Simulation summary

We ran r²SCAN+D3(BJ)-ATM+SOC on tantala [C2/m, No. 12] (-2% biaxial strain in the (100) plane) and found that its computed Eg (direct) is 3.764 eV. Experiment gives unstrained Ta2O5 (Amm2) a band gap of 4.0 eV (powder, diffuse reflectance).
When Mn₂Pb [P6₃/mmc, No. 194] is calculated with LDA (VWN), the density of electronic states g(E) within roughly 0.4 eV on either side of the Fermi level is 0.988 states/eV per atom, the electron spin polarization in an energy window around EF is -32.79 % and the largest atomic spin magnetic moment is 3.005 μB.
We ran PBEsol on Sc₂Zr₃N₄ [P3̄m1, No. 164] and found that its lowest zone-centre optic mode frequency (negative when imaginary) is 49.19 1/cm.
When ScInSe2 [Amm2] (on the lattice of PrInSe2) is calculated with PBEsol (remark: without LO-TO splitting), the highest phonon wavenumber at q = 0 (without LO–TO splitting) is 204 1/cm.
When SnPbGe4S2Te4 [Cm] (+1.5% biaxial strain in the (001) plane) is calculated with PET-OMAD-S (machine-learned potential), the lowest zone-centre optic mode frequency (negative when imaginary) is 42.91 1/cm.
We ran BEEF-vdW on SrCaIr₄Ge₄ [Cmmm, No. 65] and found that its average volume per atom is 19.1 Å^3/atom.
We ran MACE-MPA-0 (machine-learned potential) on Y6BiO12 [R-3] (-2.4% uniaxial strain along [0001]) and found that its average volume per atom is 14.2 Å^3/atom.
We ran LDA on Sn₂NiF₆ [P3̄, No. 147] and found that its magnetization M is 0.22 μB per atom.
When RbAuC₂ [P4/mmm, No. 123] (-4.5% uniaxial strain along [001]) is calculated with r2SCAN, the average volume per atom is 25.0 Å^3/atom.
When NaAgS [F4̄3m, No. 216] is calculated with HSE06, the computed bandgap is 1.31 eV.
We ran rev-vdW-DF2 on Hg₅Zn₂Se₇ [I4̄m2, No. 119] and found that its average volume per atom is 28.5 Å^3/atom.
We ran MACE-MPA-0 (machine-learned potential) on BaLa₂Pt [R3m, No. 160] and found that its lowest zone-centre optic mode frequency (negative when imaginary) is 26.72 1/cm.
We ran HSE03 on indium(I) selenide [P3̄m1, No. 164] (remark: without LO-TO splitting) and found that its highest phonon wavenumber at q = 0 (without LO–TO splitting) is 116 1/cm.
We ran GW (G0W0@r²SCAN) on c-hafnium(IV) nitride (+3% uniaxial strain along [110], other dimensions held) and found that its computed Eg (direct) is 1.618 eV. Measurements on unstrained Hf3N4 (I-43d) find a band gap of 1.8 eV (at an unstated temperature, by x-ray absorption and emission).
We ran HSE06 on tin monosulfide [Pnma, No. 62] (+2.4% uniaxial strain along [001]) and found that its computed bandgap is 0.93 eV. In the lab, unstrained SnS (Pnma) shows a band gap of 1.06 eV (single crystal, XPS and inverse photoemission).
When Pb₄SnSe₂Te₃ [R3m, No. 160] (-4.5% biaxial strain in the (0001) plane) is calculated with MACE-MPA-0 (machine-learned potential), the ΔE vs. the undeformed cell is 23.04 meV atom⁻¹ and the half-trace of the in-plane stress tensor (compression negative) is -2.504 GPa.
We ran SevenNet-l3i5 (machine-learned potential) on MgGe₂Zn₂O₅ [R3m, No. 160] (remark: without LO-TO splitting) and found that its highest phonon wavenumber at q = 0 (without LO–TO splitting) is 546 1/cm.
When Ca4AsBiO [I4mm] is calculated with r2SCAN (remark: doubtful), the c-axis κ_lat at 300 K is 2.151 W/(m K).
When Na₂InNbO₄ [I4̄2m, No. 121] is calculated with r²SCAN+D3(BJ), the E_f is -2.10 eV/atom.
We ran PBEsol on YZnNiGe₂ [I4̄m2, No. 119] and found that its compression modulus is 114 GPa.
When WMoPt2 [P4/mmm] (on the lattice of WMoRh2) is calculated with PBEsol, the ab-plane ρ × λ is 6.524 10⁻¹⁶ Ω m².
We ran N12 on FePdPt₂ [P4/mmm, No. 123] (+1.5% uniaxial strain along [110], other dimensions held) and found that its lowest zone-centre optic mode frequency (negative when imaginary) is 91.46 1/cm.
We ran r2SCAN on Cd₄MgS₄Te [I4̄m2, No. 119] and found that its calculated density is 4.563 g/cm³, its nearest-neighbor distance averaged over all atoms is 2.557 Å, its a-axis lattice constant is 4.250 Å, its length of lattice vector c is 29.41 Å and its mean distance between the magnesium site and the 4 closest atoms is 2.473 Å.
When AuHS [Aem2, No. 39] is calculated with PET-OMat-S+D3(BJ) (machine-learned potential), the average volume per atom is 17.6 Å^3/atom.